{"compound": "As3K2LiO18Te3", "space_group": "P321, #150", "method": "r2SCAN+rVV10", "ρ_calc [g/cm3]": 4.48, "ΔE vs. competing phases [meV per atom]": 21, "E_coh per atom [eV/atom]": 4.08}
{"compound": "MgMn2Ni3Si3", "space_group": "Pnma, #62", "method": "r2SCAN meta-GGA", "ΔEf [eV/atom]": -0.45}
{"compound": "Li2O13Ti6", "space_group": "C2/m, #12", "expt.": "band gap 3.52 eV (powder)", "method": "r2SCAN meta-GGA", "calculated band-gap energy [eV]": 3.43}
{"compound": "BrCl3Tl4", "space_group": "Pmmm, #47", "method": "r2SCAN+rVV10", "net magnetization [Bohr magnetons per atom]": 0.00}
{"compound": "inverse spinel Mg2O4Ti", "space_group": "Imma, #74", "expt.": "Mg2O4Ti (Fd-3m): formation enthalpy -2164 kJ/mol (298 K)", "method": "r2SCAN+U", "ΔEf [eV/atom]": -3.17}
{"compound": "Al3BC", "space_group": "P63/mmc", "method": "r2SCAN meta-GGA", "ΔEf [eV/atom]": -0.19}
{"compound": "La2GeTe", "space_group": "R-3m", "method": "r2SCAN+rVV10", "ΔEf [eV/atom]": -1.49}
{"compound": "Cu2Y", "space_group": "Imma, #74", "method": "r2SCAN meta-GGA", "G [GPa]": 19, "Young's modulus (Y) [GPa]": 53}